| formula | symmetry | system | method | remark | result | observed |
|---|---|---|---|---|---|---|
| Pb2PtO6 | Pnnm | - | r2SCAN meta-GGA | - | total magnetic moment per atom 0.00 μB/atom | - |
| La8Ni4Br7 | C2/m | - | r2SCAN meta-GGA | - | density 6.00 g cm⁻³; E_hull (compound itself excluded from the hull) 6 meV per atom; cohesion energy 4.46 eV per atom; Fermi-level density of states 0.25 per eV per atom | - |
| BeZrN2 | P2_1/c | - | r2SCAN meta-GGA | - | average volume per atom 10.0 A^3/atom | - |
| Cr4Sb3AsO16 | Fmmm | - | r2SCAN+U | - | density 5.97 g cm⁻³; E_hull (compound itself excluded from the hull) 20 meV per atom | - |
| KInI4 | I-42m | - | r2SCAN meta-GGA | - | density 3.74 g cm⁻³; E_hull (compound itself excluded from the hull) 6 meV per atom; cohesion energy 2.40 eV per atom | - |
| ScNi2Ge2 | I4/mmm | - | r2SCAN meta-GGA | - | modulus of elasticity in shear 45 GPa; tensile modulus 121 GPa | - |
| Rb2BeCo2Se4 | P42/nnm | - | r2SCAN meta-GGA | - | largest atomic magnetic moment 2.26 μ_B; magnetization 0.00 T; FM stabilisation energy against the most favourable competing order -120 meV per magnetic atom | - |
| TbAuZn | Pnma | - | DFT (PBE) | - | modulus of elasticity in shear 20.1 GPa; tensile modulus 56 GPa | - |
| Li2PbO2 | Imm2 | - | HSE06+D3 | - | computed bandgap energy 3.00 eV | - |
| Cs6Fe4O9 | P1 | pH: 14 | a Pourbaix diagram (r2SCAN+rVV10, with tabulated energies of ions and oxides) | - | Pourbaix decomposition energy at pH 14 and 1.23 V 0.42 eV per atom; mole fraction of constituent elements other than O and H leached or evolved as gas at 1.23 V, pH 14 60 %; volume ratio of oxygen-containing solid products to the parent phase at pH 14 and 1.23 V 0.3 | - |
| Ca2Cu2In | P4/mbm | - | r2SCAN meta-GGA | - | compression modulus 48 GPa | - |
| Tl2CuNiCl6 | P4/mmm | - | r2SCAN+U | - | enthalpy of formation -0.97 eV per atom | - |
| CsCl-type YAu | - | - | DFT (PBE) | - | average volume per atom 23.4 A^3/atom | volume = 22.54 Å³/atom (diffraction) |
| CaZrBi | P4/nmm | - | r2SCAN meta-GGA | - | average volume per atom 27.9 A^3/atom | - |
| Hf2In3C | P6_3/mmc | - | r2SCAN meta-GGA | - | total magnetic moment per atom 0.00 μB/atom | - |
| Ti2Ni5Pt | I4/mmm | - | DFT (PBE) | - | average volume per atom 12.5 A^3/atom | - |
| Hf2TeBr6 | C2/m | - | r2SCAN+rVV10 | the crystal is unstable | energy required to release solid Br 1.31 eV per atom | - |
| LaMn2PdO6 | Immm | - | r2SCAN meta-GGA | - | density 6.87 g cm⁻³; E_hull (compound itself excluded from the hull) 67 meV per atom; cohesion energy 5.35 eV per atom; Fermi-level density of states 0.11 per eV per atom | - |
| sodium tetrathiostannate (Na4SnS4) | P-42_1c | - | r2SCAN+rVV10 | - | density 2.70 g cm⁻³; E_hull (compound itself excluded from the hull) -26 meV per atom; cohesion energy 3.41 eV per atom | density = 2.64 g/cm³ (tetragonal, directly measured) |
| Rb(HF)F·H2O | Pc | - | r2SCAN+rVV10 | - | total magnetic moment per atom 0.00 μB/atom | - |
| NbNi3Zn2As3 | Imm2 | - | r2SCAN meta-GGA | - | total magnetic moment per atom 0.00 μB/atom | - |
| K2Ni3S4 | Fddd | - | DFT (PBE) | - | average volume per atom 21.7 A^3/atom | volume = 20.80 Å³/atom (diffraction) |
| CsNbMoTcS3 | P2_1/m | - | r2SCAN+rVV10 | - | average volume per atom 23.6 A^3/atom | - |
| SrCrSi2O6 | P4/m | - | r2SCAN+U | - | largest atomic magnetic moment 2.87 μ_B; magnetization 0.00 T; FM stabilisation energy against the most favourable competing order -333.6 meV per magnetic atom | - |